DFT results

Formula & Space group & Method & Remark & top zone-centre optical mode [cm⁻¹] & experiment \\
\hline
hexagonal YCsO$_2$ & P6$_3$/mmc & r2SCANh & without LO-TO splitting & 508 & - \\
brannerite-type ZnV2O6 & C2/m & r2SCAN+U & without LO-TO splitting & 947 & highest zone-centre phonon 914 cm⁻¹ (powder, Raman) \\
triclinic Nb$_3$Li$_3$TeO$_{12}$ & P1 & DFT (r2SCAN) & without LO-TO splitting & 913 & - \\
rhombohedral InZn$_2$SbO$_6$ & R3 & DFT (r2SCAN) & without LO-TO splitting & 701 & - \\
LiInCr4S8 & F-43m & DFT (r2SCAN) & without LO-TO splitting & 387 & - \\
tetragonal GaMg$_2$CuS$_4$ & I$\bar{4}$2m & B3LYP & without LO-TO splitting & 354 & - \\
MoSb14O24 & P1 & r2SCANh & without LO-TO splitting & 979 & - \\
orthorhombic Zn$_2$BaO$_3$ & Cmc2$_1$ & r2SCANh & without LO-TO splitting & 592 & - \\
orthorhombic Na₃Lu(PO₄)₂ & Pnnm & r2SCAN0 & without LO-TO splitting & 1226 & - \\
tetragonal Ga$_5$AgS$_8$ & P$\bar{4}$2m & hybrid DFT (HSE06) & without LO-TO splitting & 397 & - \\
orthorhombic RhFeZnO$_4$ & Imma & r2SCAN+U & without LO-TO splitting & 642 & - \\
half-Heusler RhScTe & - & r2SCANh & without LO-TO splitting & 229 & - \\
orthorhombic WLa$_3$O$_7$ & Pnma & hybrid DFT (HSE06) & without LO-TO splitting & 765 & - \\
alumotantite (TaAlO$_4$) & - & DFT (r2SCAN) & without LO-TO splitting & 870 & - \\
monoclinic ordered MgGeAs$_{1.5}$P$_{0.5}$ & C2 & r2SCANh & without LO-TO splitting & 369 & - \\
zinc-blende BeS & F-43m & DFT (r2SCAN) & without LO-TO splitting & 560 & - \\
ZnInGaO4 & R3m & DFT (r2SCAN) & without LO-TO splitting & 644 & - \\
trigonal HfCs$_2$F$_6$ & P$\bar{3}$m1 & r2SCAN0 & without LO-TO splitting & 595 & - \\
hübnerite (MnWO₄) & - & r2SCAN+U & without LO-TO splitting & 872 & highest zone-centre phonon 885 cm⁻¹ (Raman scattering) \\
Fe3PaO8 & Cmmm & r2SCAN+U & without LO-TO splitting & 713 & - \\
orthorhombic Cs$_2$TeS$_2$ & Cmc2$_1$ & r2SCAN+rVV10 & without LO-TO splitting & 344 & - \\
stannite Cu2CdSiTe4 & I-42m & HSEsol & without LO-TO splitting & 376 & - \\
cubic BN & F$\bar{4}$3m & DFT (r2SCAN) & without LO-TO splitting & 1044 & highest zone-centre phonon 1056 cm⁻¹ (zinc blende (cubic), Raman scattering) \\
paratellurite (TeO$_2$) & - & hybrid DFT (HSE06) & without LO-TO splitting & 814 & highest zone-centre phonon 786 cm⁻¹ (single crystal, 85 K, Raman scattering) \\